formula, space group, system, functional, remark, result, measured
NiRhF6, R-3, "neutral F interstitial, 32-atom cell", r²SCAN+rVV10, -, total spin moment ms of the cell 11 μB; maximum atom-resolved spin moment 1.801 μB, -
6R-TaSe2, R3m, "Cl substituting for Se (site 2 of 4), 1 in 16", r²SCAN+D3(BJ), -, length of lattice vector a 3.450 Å; c 38.13 Å; average distance from the dopant site to its 3 nearest neighbors 2.607 Å; lattice volume change on a per-atom basis -0.187 %, -
Ga6Al2PNAs6, Amm2, -, r²SCAN, -, "near-Fermi-level density of states (DOS, window half-width ≈ 0.4 eV) 0.038 states/eV per atom; energy relative to the composition-weighted average of Ga3AlPAs3 and Ga3AlNAs3 in their Pmm2 forms -3.439 meV per atom", -
CaY3, P-6m2, "(11-20) surface, 7.2 Å film", HISS, doubtful: it includes the strain energy of another functional's geometry, specific surface energy 0.86 J/m2, -
CuInGe2O6, R3, "Cd substituting for Cu, 1 in 4", PBEsol, -, energy of substitution -0.86 eV, -
Al4Ir2CoNi, C2/m, -, HSE06, -, "near-Fermi-level density of states (DOS, window half-width ≈ 0.4 eV) 0.175 states/eV per atom", -
La2Cu2AlGa5, Amm2, -, r²SCAN, -, average bond length from Al to its 4 closest atoms 2.603 Å, -
Zn3Se2Te, Imm2, "As substituting for Se (AsSe), sublattice concentration 1/10", HSE06, -, theoretical largest spacing between adjacent energy levels near the Fermi level 1.987 eV; theoretical HOMO-LUMO gap 0.000 eV, -
ZrCoGa2, Cmcm, "neutral interstitial N (N(i)), periodic cell with 32 atoms", HSE06, -, "near-Fermi-level density of states (DOS, window half-width ≈ 0.4 eV) 0.353 states/eV per atom", -
Ti4As3, I-43d, "neutral As interstitial, 28-atom cell, As-rich", HSE06, doubtful: it includes the strain energy of another functional's geometry, formation enthalpy 4.25 eV, -
ScNb2Si2(100) surface, P4/mbm, 10.3 Å slab, HSE06, doubtful: it includes the strain energy of another functional's geometry, specific surface energy 2.79 J/m2, -
In2Ga2B4As5P3, P1, -, PBEsol, -, energy relative to the composition-weighted average of InGaB2As4 and InGaB2P4 in their Cm forms -0.915 meV per atom, -
In4AlGa3S6Se2, -, sheet, PBEsol+D3, doubtful: it includes the strain energy of another functional's geometry, enthalpy of formation -0.60 eV per atom, -
HfPt3Se8, C2/m, "sheet, 1L", LDA, -, CBM depth below vacuum 4.81 eV, -
ZrCoGe(001) surface, Pnma, 10.7 Å slab, PBEsol, -, specific surface energy 2.63 J/m2, -
CaLa2CBi, P4/mmm, "neutral vacancy on the Bi sublattice (VBi), periodic cell with 30 atoms", HSE06, -, "near-Fermi-level density of states (DOS, window half-width ≈ 0.4 eV) 0.487 states/eV per atom", -
YbPdBi, F-43m, "neutral Pd interstitial, 24-atom cell", r²SCAN, doubtful, "near-Fermi-level density of states (DOS, window half-width ≈ 0.4 eV) 5.333 states/eV per atom", -
MgPd2Cu, Fm-3m, -, r²SCAN+SOC, doubtful: it includes the strain energy of another functional's geometry, enthalpy of formation -0.48 eV per atom, -
In2AlN3, R3, "C substituting for N (CN) (site 2 of 4), sublattice concentration 1/24", rev-vdW-DF2, -, total spin moment ms of the cell 1 μB; maximum atom-resolved spin moment 0.211 μB, -
Bi2WO6, C2/m, -, LDA, doubtful: it includes the strain energy of another functional's geometry, enthalpy of formation -2.02 eV per atom, Bi2WO6 (Pca21): formation enthalpy -1.659 eV/atom (oxide-melt solution calorimetry)
Cu2HgSiSeTe3, Cm, "Cd substituting for Hg (CdHg), sublattice concentration 1/4", r²SCAN, -, length of lattice vector a 8.551 Å; unit-cell edge length b 8.581 Å; c 7.160 Å; average distance from the dopant site to its 4 nearest neighbors 2.802 Å; lattice volume change on a per-atom basis -0.066 %, -
Mo2V2S7Se, P1, "W substituting for Mo (W(Mo)) (next to 5 S and 1 Se), sublattice concentration 1/4", rVV10, -, "near-Fermi-level density of states (DOS, window half-width ≈ 0.4 eV) 0.584 states/eV per atom", -
GeSi8C3, Pmm2, "neutral vacancy on the Si sublattice (VSi) (site 2 of 5), periodic cell with 48 atoms", PBEsol, -, "near-Fermi-level density of states (DOS, window half-width ≈ 0.4 eV) 0.197 states/eV per atom", -
YPdNiIn, F-43m, -, optB86b-vdW, -, "near-Fermi-level density of states (DOS, window half-width ≈ 0.2 eV) 0.600 states/eV per atom; average Fermi velocity 5.531 10⁵ m/s", -
HfSnS3Te, Cm, "neutral S antisite on the Te site (STe) (next to 3 Hf), periodic cell with 24 atoms", rVV10, -, "near-Fermi-level density of states (DOS, window half-width ≈ 0.4 eV) 0.142 states/eV per atom", -
Ag7Cu(100) surface, Cmmm, 15.5 Å slab, PBEsol, -, specific surface energy 1.22 J/m2, -
CuPSe(001) surface, Pnma, 8.0 Å slab, r²SCAN, -, "near-Fermi-level density of states (DOS, window half-width ≈ 0.2 eV) 0.554 states/eV per atom", -
ordered MoS1.5Te0.5, Pmm2, "Bi substituting for Mo (BiMo) (site 4 of 4), sublattice concentration 1/8", optB88-vdW, doubtful, total spin moment ms of the cell 0.224 μB; maximum atom-resolved spin moment 0.064 μB, -
CsPbI2Cl, Pmn21, -, r²SCAN, -, average nearest-neighbor distance for chlorine atoms 2.854 Å, -
Ba2Sr3InGa5, P-6m2, "Y substituting for Sr (14-fold site), 1 in 12", r²SCAN+SOC, doubtful: it includes the strain energy of another functional's geometry, energy of substitution 0.09 eV, -
BeV2O6, C2, "neutral Be interstitial, 36-atom cell", HSE06, -, theoretical largest spacing between adjacent energy levels near the Fermi level 2.495 eV; theoretical HOMO-LUMO gap 2.495 eV; total spin moment ms of the cell 2 μB, -
Rh5Pt3, P4/mmm, "(110) surface, 9.6 Å film", HSE06, -, theoretical bandgap energy 0.00 eV, -